Compound & Symmetry & Case & Functional & Remark & Result & experiment \\
\hline
ZrGeO4 & Pmn21 & - & HSE06@PBE & - & calculated VBM–CBM gap 3.5 eV & - \\
CuPSr & P6₃/mmc & - & GGA-PBEsol & - & atomic volume 20 A^3/atom & - \\
CdMnV2O6 & Pc & - & PBE+U & - & atomic volume 11 A^3/atom & - \\
Co₂O₈Si₂Sr & C2 & - & PBE+U & - & a-axis lattice constant 9.163 Å; b 5.278 Å; length of lattice vector c 7.921 Å; angle β between the conventional lattice vectors a and c 92.10 ° & - \\
zinc oxide & - & - & DFT-LDA & - & isotropic shear modulus μ (Hill approximation) 43.55 GPa; Young's modulus (Voigt–Reuss–Hill average) 119.9 GPa; second-order elastic constant C11 223.2 GPa; second-order elastic constant C12 139.1 GPa; second-order elastic constant C13 123.5 GPa & shear modulus = 44.2 GPa (zincite, polycrystal, 298 K, 99% dense, ultrasonic interferometry), Young's modulus = 126 GPa (wurtzite, Voigt average from measured single-crystal stiffnesses), C11 = 209.7 GPa (single crystal, 300 K), C12 = 121.1 GPa (single crystal, 300 K), C13 = 105.1 GPa (zincite, single crystal, 298 K) \\
TiMo3CN3 & P3m1 & -2.25% biaxial strain in the (11-20) plane & r²SCAN & - & atomic volume 10 A^3/atom & - \\
M'-YTaO4 & P2/c & - & MACE-MPA-0+D3(BJ) (machine-learned potential) & - & atomic volume 12 A^3/atom & volume = 12.22 Å³/atom (diffraction) \\
Al₅As₃P₂ & R3m & - & GGA-PBEsol & - & minimum optical phonon frequency ω_min at the Γ point (imaginary modes negative) 53.40 1/cm & - \\
WS2 & - & sheet & GGA-PBEsol & - & minimum optical phonon frequency ω_min at the Γ point (imaginary modes negative) 296.8 1/cm & - \\
Ba4CoFe8O17 & C2 & - & PBE+U & - & E_form -2.0 eV/atom & - \\
MgPb₂S₂Se & Imm2 & - & MACE-MPA-0 (machine-learned potential) & - & minimum optical phonon frequency ω_min at the Γ point (imaginary modes negative) -131.7 1/cm & - \\
AsBaLi & P-6m2 & (0001) plane strained biaxially by -1.2% & GGA-PBE & - & strain-induced change in total energy 2.377 meV per atom; mean biaxial stress (tension positive) -1.117 GPa & - \\
Co₄Fe₇Ni₃ & P4/mmm & +2% uniaxial deformation along [001] & GGA-PBE & - & atomic volume 12 A^3/atom & - \\
Al₈AsP₇ & R3m & (0001) plane strained biaxially by -0.75% & PET-OMAD-S (machine-learned potential) & - & strain-induced change in total energy 1.254 meV per atom; mean biaxial stress (tension positive) -1.313 GPa & - \\
Bi2S & P-3m1 & - & r²SCAN+D3(BJ)-ATM+SOC & - & density of electronic states g(E) within roughly 0.4 eV on either side of the Fermi level 0.308 states/eV per atom & - \\
hcp Ag & P63/mmc & +2.4% biaxial strain in the (10-10) plane & GGA-PBEsol & - & atomic volume 17 A^3/atom & unstrained Ag (P63/mmc): volume = 17.81 Å³/atom (diffraction) \\
BaCaO₆Ti₂ & P4mm & - & GGA-PBE & - & atomic volume 13 A^3/atom & - \\
Au₈CoEu₂ & P4/mmm & - & PBE+U & - & atomic volume 23 A^3/atom & - \\
cadmium tin nitride & P-4m2 & - & GGA-PBE & doubtful & isotropic shear modulus μ (Hill approximation) 46.68 GPa; Young's modulus (Voigt–Reuss–Hill average) 123.6 GPa; second-order elastic constant C11 203.4 GPa; second-order elastic constant C12 48.61 GPa; second-order elastic constant C13 95.39 GPa; second-order elastic constant C33 166.0 GPa & - \\
rock-salt LaS & Fm-3m & - & WC & - & atomic volume 25 A^3/atom & volume = 25.08 Å³/atom (diffraction) \\
MoSSe & P-3m1 & - & GFN1-xTB (tight binding) & doubtful: it relaxed to a cell whose proportions differ from the given one's by over 8% & atomic volume 19 A^3/atom & - \\
NbSi₂Ta & R-3m & - & GGA-PBEsol & - & E_form -0.2 eV/atom & - \\
GeO₂Zn & R-3m & - & PBE+rVV10L & - & CBM effective mass 0.16 m_e & - \\
fcc Fe & Fm-3m & - & WC & not the ground state & density of electronic states g(E) within roughly 0.2 eV on either side of the Fermi level 1.781 states/eV per atom; average Fermi velocity 3.481 10⁵ m/s; max. atomic spin moment m_s 0.000 μB & ordered moment = 0.7 μB (γ, for Fe, neutron diffraction) \\